Simulation summary

Calculations on SiGeO4 (No. 4) with r2SCAN meta-GGA yield an atomic volume of 15.4 A^3/atom.
Calculations on GaAl3B2AsP5 (Cm) with PET-OMat-S (machine-learned potential) yield an atomic volume of 17.9 A^3/atom.
With rev-vdW-DF2, we obtain for GeBiSbTe4 (No. 160) an atomic volume of 31.9 A^3/atom.
Calculations on Al4GaAs2Sb3 (No. 8) with r2SCAN meta-GGA yield an atomic volume of 26.7 A^3/atom.
With PET-MAD-S 1.6 (machine-learned potential), we obtain for Si4SnGe3 (No. 11) an atomic volume of 22.8 A^3/atom.
With DFT (PBEsol), we obtain for Sn2ZrTiO6 (No. 107) an atomic volume of 13.4 A^3/atom.
Calculations on CdZn4Se5 (No. 160) with PET-OMAD-S (machine-learned potential) yield an atomic volume of 23.5 A^3/atom.
With PET-OMAD-S (machine-learned potential), we obtain for cubic perovskite KNbO3 an atomic volume of 12.7 A^3/atom. Measurements on KNbO3 (P4mm) find a volume of 12.98 Å³/atom (diffraction).
Calculations on MgPb3 (No. 187) with optB88-vdW yield an atomic volume of 30.2 A^3/atom.
With DFT (PBE), we obtain for Ta3Mo (Fm-3m) an atomic volume of 17.5 A^3/atom.
With PET-OMAD-S (machine-learned potential), we obtain for CsTlSnCl6 (No. 216) an atomic volume of 28.7 A^3/atom.
With DFT (PBE), we obtain for Cd4Se2STe (No. 38) an atomic volume of 30.4 A^3/atom.
With DFT-LDA, we obtain for MoIrCuAl6 (No. 107) an atomic volume of 16.5 A^3/atom.
With DFT (PBEsol), we obtain for In2AlSb3 (No. 119) an atomic volume of 32.6 A^3/atom.
Calculations on TaNbW2S7O (Cm) with r2SCAN meta-GGA yield an atomic volume of 18.5 A^3/atom.
Calculations on Cs2Zn2Cl3Br3 (No. 187) with PET-OMAD-S (machine-learned potential) yield an atomic volume of 29.0 A^3/atom.
Calculations on Zn4Se3S (No. 215) with Stillinger-Weber (force field) yield an atomic volume of 22.1 A^3/atom.
With DFT (PBE), we obtain for CaN2 (I4/mmm) an atomic volume of 13.0 A^3/atom.
With DFT (PBEsol), we obtain for Ga3AlN4 (No. 6) an atomic volume of 11.1 A^3/atom.
Calculations on PrSbTe (No. 129) with MACE-MPA-0 (machine-learned potential) yield an atomic volume of 30.7 A^3/atom.
With MACE-MPA-0 (machine-learned potential), we obtain for NaAgH2O2 (C2) (remark: doubtful: it relaxed to a cell whose proportions differ from the given one's by over 8%) an atomic volume of 12.9 A^3/atom.
Calculations on Tl2AgTiF6 (Fm-3m) with SevenNet-l3i5 (machine-learned potential) yield an atomic volume of 20.7 A^3/atom.
With EAM (force field), we obtain for fluorite-type Al2Cu (Fm-3m) an atomic volume of 15.2 A^3/atom. When Al2Cu (I4/mcm) is measured, the volume is 14.96 Å³/atom (diffraction).
Calculations on rock-salt MgSe with rev-vdW-DF2 yield an atomic volume of 21.3 A^3/atom.
Calculations on AlIn5P2As3Sb (Cm) with PET-MAD-S 1.6 (machine-learned potential) yield an atomic volume of 27.4 A^3/atom.
With DFT (PBEsol), we obtain for EuPtAlGa2 (No. 5) an atomic volume of 19.2 A^3/atom.
With vdW-DF-cx, we obtain for gamma-CuBr an atomic volume of 22.7 A^3/atom. Experiment gives it a volume of 23.03 Å³/atom (diffraction).
With r2SCAN meta-GGA, we obtain for PbSi5C6 (Cm) an atomic volume of 11.4 A^3/atom.
With DFT-LDA, we obtain for Ba2BiPbO6 (No. 12) an atomic volume of 15.5 A^3/atom.
With DFT-LDA, we obtain for Ba4BiSb (No. 107) an atomic volume of 41.0 A^3/atom.
Calculations on ZrTiO4 (No. 141) with DFT (PBE) yield an atomic volume of 12.6 A^3/atom.
Calculations on Pb2TeS (No. 12) with PET-OMAD-S (machine-learned potential) yield an atomic volume of 29.4 A^3/atom.